Computed values

r²SCAN+rVV10 gives K2HfBr5Cl (space group I4mm) a valence-band hole effective mass within the ab plane of 1.6 m0 and a c-axis hole effective mass of 1.2 m0.
r²SCAN+U shifted to the HSE06 gap gives Fe3O2F4 (space group #6) a calculated optical absorption onset relative to Eg of 0.65 eV, an E_onset (direct absorption, α = 10/μm) of 2.83 eV, a direct absorption coefficient at 589 nm of 0.27 per μm and an ideal PCE at 0.5 μm absorber thickness (direct transitions only) of 9.0 %.
r²SCAN+rVV10 gives lithium lead protactinium selenide (Li3Pb2PaSe6) (space group #12) a ΔEf of -1.22 eV/atom.
HSE06 hybrid DFT gives calcium palladium antimonide (Ca3PdSb2) (space group #62) a calculated bandgap of 0.61 eV.
r2SCAN meta-GGA predicts that BaSrZrO4 (space group I4mm) has a valence-band hole effective mass within the ab plane of 5.0 m0 and a c-axis hole effective mass of 1.4 m0.
r2SCAN meta-GGA predicts that RuW2Se4 (space group P-1) has a Ru 4d orbital occupancy per atom of 7.0, a barycentre of the filled part of the Ru 4d band referenced to the valence band edge Ev of -3.05 eV, a W 5d orbital occupancy per atom of 4.9, a barycentre of the filled part of the W 5d band referenced to the valence band edge Ev of -3.07 eV, a Se 4p orbital occupancy per atom of 4.3 and a barycentre of the filled part of the Se 4p band referenced to the valence band edge Ev of -3.54 eV.
r2SCAN meta-GGA gives Y2TaPd9 (space group P4/mmm) an atomic volume of 16.5 Å^3/atom.
r2SCAN meta-GGA predicts that GdAG (Gd3Al5O12) (space group #230) has a m*_DOS (electrons) of 1.9 m0, an effective density of states in the conduction band at 300 K of 6.8e+19 per cm³, a separation between the lowest conduction band and the next one of the same spin of 0.11 eV, an effective mass of a hole (m*h) of 19 m0, a density of states effective mass of holes of 14 m0 and an effective density of states for holes at T = 300 K of 1.3e+21 per cm³.
r²SCAN+rVV10 gives AgSnP2Se6 (space group #5) a 46 component of the elastic stiffness tensor in Voigt notation of -0.4 GPa.
r2SCAN meta-GGA predicts that the Sr-Pt-In compound SrPtIn (space group #189) has an atomic volume of 24.4 Å^3/atom.
r²SCAN+rVV10 gives CsCuCl2 (space group R-3m) an atomic volume of 45.0 Å^3/atom.
HSE06 hybrid DFT gives Rb2NbI5Cl (space group #107) a calculated minimum direct band gap of 1.52 eV.
r2SCAN meta-GGA predicts that zircon-type lanthanum vanadate has a B0 of 115 GPa. In the lab, LaVO4 (I41/amd) shows a bulk modulus of 93 GPa (nanostructure, high-pressure XRD).
r²SCAN+rVV10 gives C22H26Cd2N8O18 (space group #2) a Cd 4d orbital occupancy per atom of 10, a barycentre of the filled part of the Cd 4d band referenced to the valence band edge Ev of -5.72 eV, a C 2p orbital occupancy per atom of 2.5, a barycentre of the filled part of the C 2p band referenced to the valence band edge Ev of -4.89 eV, an O 2p orbital occupancy per atom of 4.8 and a barycentre of the filled part of the O 2p band referenced to the valence band edge Ev of -3.04 eV.
r²SCAN+rVV10 gives CH6Br3CaN3 (space group #62) a C 2p orbital occupancy per atom of 1.8, a barycentre of the filled part of the C 2p band referenced to the valence band edge Ev of -6.15 eV, a N 2p orbital occupancy per atom of 4.2, a barycentre of the filled part of the N 2p band referenced to the valence band edge Ev of -4.96 eV, a H 1s orbital occupancy per atom of 0.5 and a barycentre of the filled part of the H 1s band referenced to the valence band edge Ev of -7.18 eV.
r2SCAN meta-GGA gives the La-In-Sn compound La2In8Sn (space group #123) an avg. Bader vol. (La) of 23.9 Å^3, an avg. Bader vol. (In) of 28.6 Å^3 and an avg. Bader vol. (Sn) of 32.4 Å^3.
r2SCAN meta-GGA predicts that the Lu-Pd-Zn compound LuPdZn (space group #189) has a spectral extent of optical hyperbolicity of 0.00 eV and an average interband contribution to Im(ε) in the 800–2500 nm range of 53.
r²SCAN+rVV10 gives CsTlSiS3 (space group #2) an energy separation between the two highest valence bands of 0.25 eV.
r2SCAN meta-GGA predicts that Pt2ZnSi2 (space group C2/m) has a B0 of 160 GPa.
r2SCAN meta-GGA predicts that the Sc-Cu-Zn compound ScCuZn3 (space group #11) has a bare intraband plasma frequency ħω_p of 4.61 eV, a smallest principal value of unscreened ħω_p of 3.65 eV, a lowest bulk plasmon energy of 13.16 eV, a plasmonic figure of merit −ε′/ε″ at 633 nm of 0.52, a solar absorptance αs (opaque) of 37 % and a luminous transmittance T_lum for a 10 nm thin film of 32 %.
r2SCAN meta-GGA predicts that SrAgGa (space group P63/mmc) has a bare intraband plasma frequency ħω_p of 5.40 eV, a smallest principal value of unscreened ħω_p of 5.00 eV, a lowest bulk plasmon energy of 3.29 eV, a width Δ(ħω) of the transparency band above the plasmon of 0.06 eV, a plasmonic figure of merit −ε′/ε″ at 633 nm of 1.4 and a solar absorptance αs (opaque) of 30 %.
r²SCAN+rVV10 gives C8H11FeO5 (space group #11) an atomic volume of 8.6 Å^3/atom.
r²SCAN+rVV10 gives C10H17IO5 (space group #4) a minimum H–O interatomic distance of 0.98 Å, a minimum C–H interatomic distance of 1.09 Å, a minimum C–O interatomic distance of 1.41 Å and a minimum C–I interatomic distance of 2.15 Å.
r²SCAN+rVV10 predicts that strontium thorium protactinium phosphide (Sr3Th2PaP6) (space group #12) has a minimum Pa–P interatomic distance of 2.81 Å, a minimum Th–P interatomic distance of 2.91 Å and a minimum Sr–P interatomic distance of 3.07 Å.